Computed values

Q: What does HSE06 give for CdTl6I2Br6 (#225)?
A: The computed direct band gap is 3.07 eV, the bandgap calculated with spin–orbit coupling (SOC) is 2.50 eV and the computed direct gap Eg,dir with spin-orbit coupling included is 2.50 eV.

Q: What does HSE06 give for TaTe2Cl6 (P-1)?
A: The computed direct band gap is 1.27 eV, the bandgap calculated with spin–orbit coupling (SOC) is 1.33 eV and the computed direct gap Eg,dir with spin-orbit coupling included is 1.33 eV.

Q: What does HSE06 give for Sn2Zn2As3P (#5)?
A: The computed direct band gap is 0.97 eV, the bandgap calculated with spin–orbit coupling (SOC) is 0.88 eV and the computed direct gap Eg,dir with spin-orbit coupling included is 0.88 eV.

Task: estimate the HSE06 result for MgGe4V8O16F8 (#1).
Answer: computed direct band gap 1.61 eV

Q: What does r²SCAN+rVV10 give for CaCl2·4H2O (P-1)?
A: The computed direct band gap is 5.87 eV.

Task: estimate the HSE06 result for InScCaCl6 (#163).
Answer: computed direct band gap 3.70 eV and bandgap calculated with spin–orbit coupling (SOC) 3.54 eV

Task: estimate the r²SCAN+rVV10 result for P4O6S (#14).
Answer: computed direct band gap 3.86 eV

Task: estimate the HSE06 result for Fr2ErAgBr6 (Fm-3m) (remark: 4f levels left out).
Answer: computed direct band gap 4.93 eV, bandgap calculated with spin–orbit coupling (SOC) 4.36 eV and computed direct gap Eg,dir with spin-orbit coupling included 4.84 eV

Task: estimate the HSE06 result for CdZnO2 (Pna21).
Answer: computed direct band gap 1.60 eV and bandgap calculated with spin–orbit coupling (SOC) 1.58 eV

Q: What does HSE06 give for ScBi2Tl3Te6 (#12)?
A: The computed direct band gap is 1.34 eV, the bandgap calculated with spin–orbit coupling (SOC) is 0.24 eV and the computed direct gap Eg,dir with spin-orbit coupling included is 0.59 eV.

Q: What does HSE06 give for AuRb3O (#194)?
A: The computed direct band gap is 2.03 eV, the bandgap calculated with spin–orbit coupling (SOC) is 1.88 eV and the computed direct gap Eg,dir with spin-orbit coupling included is 1.96 eV.

Q: What does HSE06 give for Fe2O(SO4)2 (C2/m)?
A: The computed direct band gap is 3.91 eV.

Task: estimate the GW (G0W0 from r²SCAN) result for Al3O3(PO4) (R3m).
Answer: computed direct band gap 9.09 eV, quasiparticle renormalization factor Z at the VBM 0.82 and renormalisation factor Z at the conduction-band minimum 0.87

Q: What does HSE06 give for Hg3GeS2F6 (C2/m)?
A: The computed direct band gap is 4.29 eV, the bandgap calculated with spin–orbit coupling (SOC) is 4.06 eV and the computed direct gap Eg,dir with spin-orbit coupling included is 4.28 eV.

Q: What does HSE06 give for Ra2LuPuO6 (Fm-3m)?
A: The computed direct band gap is 3.02 eV.

Task: estimate the HSE06 result for C13H21BrMgO (#2).
Answer: computed direct band gap 5.12 eV and bandgap calculated with spin–orbit coupling (SOC) 5.10 eV

Q: What does HSE06 give for YCaON (#123)?
A: The computed direct band gap is 1.75 eV and the bandgap calculated with spin–orbit coupling (SOC) is 1.72 eV.

Task: estimate the HSE06 result for SnCsSeS2 (#2).
Answer: computed direct band gap 2.65 eV, bandgap calculated with spin–orbit coupling (SOC) 2.41 eV and computed direct gap Eg,dir with spin-orbit coupling included 2.63 eV

Task: estimate the HSE06 result for Cs3U2O7 (Cmcm).
Answer: computed direct band gap 2.98 eV

Task: estimate the HSE06 result for ReK3ClF6 (#127).
Answer: computed direct band gap 5.35 eV

Q: What does HSE06 give for ReLiCl6 (#12)?
A: The computed direct band gap is 1.01 eV.

Q: What does HSE06 give for WHoO4Br (#2) (remark: 4f levels left out)?
A: The computed direct band gap is 3.95 eV, the bandgap calculated with spin–orbit coupling (SOC) is 3.63 eV and the computed direct gap Eg,dir with spin-orbit coupling included is 3.87 eV.

Task: estimate the HSE06 result for C3H3Br2Cu2N3 (#186).
Answer: computed direct band gap 2.00 eV and bandgap calculated with spin–orbit coupling (SOC) 1.95 eV

Task: estimate the r2SCAN result for Nb4Ag2O11 (#9).
Answer: computed direct band gap 2.55 eV
Experimentally, Nb4Ag2O11 (R3c) has a smallest direct gap of 3.3 eV (powder, UV-visible diffuse reflectance).